{"formula": "sodium carbonate (Na2CO3)", "sg": "P6_3/mmc", "case": "-1% biaxial strain parallel to (0001)", "xc": "HSE", "calculated band gap [eV]": 4.97}
{"formula": "silver chloride (AgCl)", "sg": "R3m", "experiment": "AgCl (rock salt, Fm-3m): band gap 3.25 eV (indirect)", "xc": "HLE17", "calculated band gap [eV]": 3.20}
{"formula": "silver indium selenide (AgInSe2)", "sg": "R-3m", "case": "ε_[11-20] = -1%, uniaxial", "xc": "PET-OMAD-S (machine-learned potential)", "energy relative to the unstrained cell [meV/atom]": 0.446, "uniaxial stress, positive in tension [GPa]": -0.646}
{"formula": "Sc5MnPd4 intermetallic", "sg": "P4/mmm", "xc": "r2SCAN+rVV10", "energy of formation [eV/atom]": -0.74}
{"formula": "C3H12GaN", "sg": "R3m", "xc": "HSE06+D3(BJ)", "remark": "doubtful", "mean electron mass [m_e]": 2.70}
{"formula": "Pb4CdSeTe4", "sg": "Imm2", "xc": "LDA", "energy of formation [eV/atom]": -0.36}
{"formula": "titanium selenide Ti5Se4", "sg": "I4/m", "xc": "r²SCAN", "density of states within about 0.2 eV of the Fermi level [states/eV per atom]": 0.718, "shear modulus (Hill average) [GPa]": 44.88, "Young's modulus (Hill average) [GPa]": 115.5, "elastic constant C11 [GPa]": 131.8, "elastic constant C12 [GPa]": 88.91, "elastic constant C13 [GPa]": 50.67}
{"formula": "MgAgCd2Te4", "sg": "Ama2", "case": "on the lattice of MgAgZn2Te4", "xc": "HSE", "density of states within about 0.4 eV of the Fermi level [states/eV per atom]": 0.360}
{"formula": "C3Si", "sg": "Pmma", "case": "+1.5% biaxial strain in the (001) plane", "xc": "r2SCANh", "volume [Å³/atom]": 8.2}
{"formula": "potassium nickel chloride K2NiCl5", "sg": "I4mm", "xc": "HISS", "calculated band gap [eV]": 2.02}
{"formula": "TiZr2S3Se3", "sg": "R3", "case": "ε_[11-20] = +0.5%, uniaxial", "xc": "HSE06+D3", "calculated smallest direct gap [eV]": 1.500, "energy relative to the unstrained cell [meV/atom]": 0.174, "uniaxial stress, positive in tension [GPa]": 0.599}
{"formula": "potassium ytterbium oxide KYbO2", "sg": "R-3m", "case": "constrained to the RbYbO2 lattice", "xc": "SCAN+rVV10", "remark": "doubtful", "hole mass (harmonic mean over directions) [m_e]": 0.973}
{"formula": "silver sulfide AgS", "sg": "C2/c", "xc": "GGA-PBEsol", "density of states within about 0.4 eV of the Fermi level [states/eV per atom]": 0.382, "shear modulus (Hill average) [GPa]": 14.27, "Young's modulus (Hill average) [GPa]": 39.07, "Poisson's ratio (Hill average)": 0.368, "longitudinal speed of sound in a polycrystal [km/s]": 3.354, "transverse speed of sound in a polycrystal [km/s]": 1.531}
{"formula": "strontium pyrotantalate (Sr2Ta2O7)", "sg": "C2/m", "xc": "MS2", "mean electron mass [m_e]": 2.01}
{"formula": "calcium indium oxide Ca3In4O9", "sg": "R32", "xc": "SevenNet-l3i5 (machine-learned potential)", "shear modulus (Hill average) [GPa]": 38.51, "Young's modulus (Hill average) [GPa]": 104.5, "elastic constant C11 [GPa]": 198.6, "elastic constant C12 [GPa]": 102.8, "elastic constant C13 [GPa]": 66.41, "elastic constant C33 [GPa]": 227.8}
{"formula": "potassium iron aluminum hydride KFeAlH6", "sg": "P312", "xc": "MACE-MPA-0 (machine-learned potential)", "lowest optical phonon at the zone centre (negative if imaginary) [cm⁻¹]": 88.40}
{"formula": "TiPbAs2O8", "sg": "C2/m", "case": "constrained to the BaTiAs2O8 lattice", "xc": "GGA-PBEsol", "onset of strong absorption (10 per μm) [eV]": 3.116, "reflectance at 589 nm [%]": 16.02, "refractive index at 589 nm": 2.335, "extinction coefficient at 589 nm": 0.000, "refractive index at 193 nm": 1.828, "extinction coefficient at 193 nm": 1.217}
{"formula": "Mn3Co", "sg": "P63/mmc", "xc": "PET-OMat-S (machine-learned potential)", "energy of formation [eV/atom]": -0.08}
{"formula": "Ir3Cu7 intermetallic", "sg": "Cm", "xc": "SevenNet-l3i5 (machine-learned potential)", "remark": "without LO-TO splitting", "top optical phonon [cm-1]": 233}
{"formula": "zinc copper oxide Zn3CuO4", "sg": "P-43m", "xc": "GGA-PBEsol", "remark": "doubtful: the average over energy may be far from the value at the Fermi level itself, and can even change the other way", "density of states within about 0.2 eV of the Fermi level [states/eV per atom]": 0.610}
{"formula": "Mn2SbBi", "sg": "R-3m", "xc": "SOGGA", "net moment [μB/atom]": 1.86}
{"formula": "TaNb6 intermetallic", "sg": "I4/mmm", "case": "+2.4% biaxial strain parallel to (001)", "xc": "GFN1-xTB (tight binding)", "volume [Å³/atom]": 19.2}
{"formula": "Ti2GaN", "sg": "P63/mmc", "xc": "PET-MAD-S 1.6 (machine-learned potential)", "volume [Å³/atom]": 12.9}
{"formula": "C5H5Cl3Ti", "sg": "P2_1/m", "experiment": "volume 14.71 Å³/atom (296 K, diffraction)", "xc": "PET-OMat-S+D3(BJ) (machine-learned potential)", "volume [Å³/atom]": 14.1}
{"formula": "yttrium lutetium aluminum oxide YLuAl2O6", "sg": "P-3m1", "xc": "GGA-PBEsol", "volume [Å³/atom]": 11.5}
{"formula": "cesium lithium aluminum hydride Cs2LiAlH6", "sg": "Fm-3m", "xc": "GGA-PBEsol", "hole mass (harmonic mean over directions) [m_e]": 0.708, "shear modulus (Hill average) [GPa]": 9.70, "Young's modulus (Hill average) [GPa]": 26.13, "elastic constant C11 [GPa]": 28.91, "elastic constant C12 [GPa]": 28.08}
{"formula": "C6Br4O6Ru2", "sg": "C2/m", "case": "at 4 GPa", "xc": "G0W0+BSE", "binding energy of the lowest direct exciton [eV]": 1.210, "energy of the lowest bright exciton [eV]": 4.039, "refractive index at 589 nm with excitons": 1.995}
{"formula": "AlPO2Se2", "sg": "P1", "xc": "GGA-PBEsol", "transverse speed of sound in a polycrystal [km/s]": 2.280, "elastic Debye temperature [K]": 272.2}
{"formula": "tetragonal zircon BVO", "sg": "I4_1/amd", "case": "-1.6% biaxial strain parallel to (100)", "xc": "MACE-MPA-0 (machine-learned potential)", "energy relative to the unstrained cell [meV/atom]": 6.700, "mean in-plane stress, positive in tension [GPa]": -4.696}
{"formula": "Ta5W4Co intermetallic", "sg": "P4/mmm", "xc": "HISS", "volume [Å³/atom]": 16.2}
{"formula": "C9H11ClN2O", "sg": "P-1", "case": "pressure: 1 GPa", "experiment": "C9H11ClN2O (P-1) at ambient pressure: volume 10.41 Å³/atom (293 K, diffraction)", "xc": "HSE06+D3", "volume [Å³/atom]": 9.3}
{"formula": "Pb5SnSeTe5", "sg": "Pm", "xc": "PET-OMat-S (machine-learned potential)", "remark": "without LO-TO splitting", "top optical phonon [cm-1]": 124}